{"formula": "CsCl-type AgCd", "xc": "MS2", "average volume per atom [Å^3/atom]": 18.1, "expt.": "volume 18.46 Å³/atom (diffraction)"}
{"formula": "Zr3Fe4Sb2", "sg": "P-62m", "case": "at 1.5 GPa", "xc": "PET-OMAD-S (machine-learned potential)", "average volume per atom [Å^3/atom]": 16.2}
{"formula": "Sc3In2N5", "sg": "No. 71", "case": "at 5 GPa", "xc": "DFT-LDA", "average volume per atom [Å^3/atom]": 11.2}
{"formula": "HfSSe", "sg": "No. 8", "xc": "rVV10", "average volume per atom [Å^3/atom]": 24.3}
{"formula": "GeInGaS4", "sg": "No. 119", "xc": "DFT (PBE)", "average volume per atom [Å^3/atom]": 20.7}
{"formula": "Na2Pt", "sg": "No. 194", "xc": "PET-OMat-S (machine-learned potential)", "average volume per atom [Å^3/atom]": 21.7}
{"formula": "K2GeF6", "sg": "No. 164", "case": "-0.75% uniaxial strain along [0001]", "xc": "DFT (PBEsol)", "average volume per atom [Å^3/atom]": 14.1, "expt.": "unstrained K2GeF6 (P-3m1): volume 14.13 Å³/atom (diffraction)"}
{"formula": "double perovskite MgPb2TeO6", "sg": "No. 225", "xc": "PET-OMAD-S (machine-learned potential)", "average volume per atom [Å^3/atom]": 13.0, "expt.": "volume 12.79 Å³/atom (diffraction)"}
{"formula": "Ga2AlN3", "sg": "No. 156", "case": "P3m1 order with 33% unlike pairs", "xc": "PET-OMat-S (machine-learned potential)", "average volume per atom [Å^3/atom]": 11.4}
{"formula": "Pt3IrSi4", "sg": "No. 8", "case": "-0.5% uniaxial strain along [001]", "xc": "DFT (r2SCAN)", "average volume per atom [Å^3/atom]": 14.8}
{"formula": "FeNiB2", "sg": "Amm2", "case": "-1.2% uniaxial strain along [010]", "xc": "PET-OMat-S (machine-learned potential)", "average volume per atom [Å^3/atom]": 7.9}
{"formula": "NbNiSi2", "sg": "No. 119", "xc": "DFT (PBEsol)", "average volume per atom [Å^3/atom]": 13.3}
{"formula": "CaCu5-type LaNi5", "xc": "DFT (PBE)", "average volume per atom [Å^3/atom]": 14.4, "expt.": "volume 14.42 Å³/atom (diffraction)"}
{"formula": "WMoSe4", "sg": "No. 187", "xc": "rev-vdW-DF2", "average volume per atom [Å^3/atom]": 20.6}
{"formula": "IrCu2Al3", "sg": "No. 42", "xc": "SevenNet-l3i5 (machine-learned potential)", "remark": "doubtful: it relaxed to a cell whose proportions differ from the given one's by over 8%", "average volume per atom [Å^3/atom]": 14.2}
{"formula": "BaSrTi2O6", "sg": "No. 6", "case": "-0.8% biaxial strain in the (100) plane", "xc": "DFT (PBEsol)", "average volume per atom [Å^3/atom]": 12.3}